Crystal, Space group, Theory, Remark, Result, measured
Cu2MgSiS4, "Pmn21, orthorhombic", hybrid DFT (HSE06), -, calculated VBM–CBM gap 3.07 eV, "band gap 3.2 eV (powder, UV/Vis/NIR diffuse reflectance)"
Be4Al5V3O16, P21/m, r2SCAN+U, -, K0 227 GPa, -
AlV2O4, I41/amd, r2SCAN+U, -, formation enthalpy -2.77 eV/atom, -
YPSe3, P21/c, r2SCAN+rVV10, -, volume per atom 24.7 Å³ per atom, -
Zn4HfN4 (zinc hafnium nitride), "P2/c, monoclinic", DFT (r2SCAN), -, formation enthalpy -0.40 eV/atom, -
Cr4Zr3Se12 (chromium zirconium selenide), "P-3m1, trigonal", r2SCAN+rVV10, -, volumetric mass density 5.46 g/cm³; cohesive energy 4.57 eV/atom, -
LiMn2Pd3, Pmma, DFT (r2SCAN), -, volume per atom 14.3 Å³ per atom, -
Ti2BS, P63/mmc, DFT (PBEsol), -, formation enthalpy -1.17 eV/atom, -
BaHg2(AsO4)2(111) slab, "C2/m, monoclinic", DFT (r2SCAN), -, surface energy γ 0.26 J m⁻², -
ZrV2O5, P21/c, r2SCAN+U, -, formation enthalpy -2.99 eV/atom, -
Eu2Y2Se5 (europium yttrium selenide), "C2/m, monoclinic", DFT (r2SCAN), the magnetic order is undecided, highest magnetic moment on any atom 6.81 μB; saturation magnetic polarisation Js 0.63 T; absolute value of the spin polarization at EF 95 %; FM stabilisation energy against the most favourable competing order 0.0 meV per magnetic atom, -
MoTe, P-1, r2SCAN+rVV10, -, formation enthalpy -0.12 eV/atom, -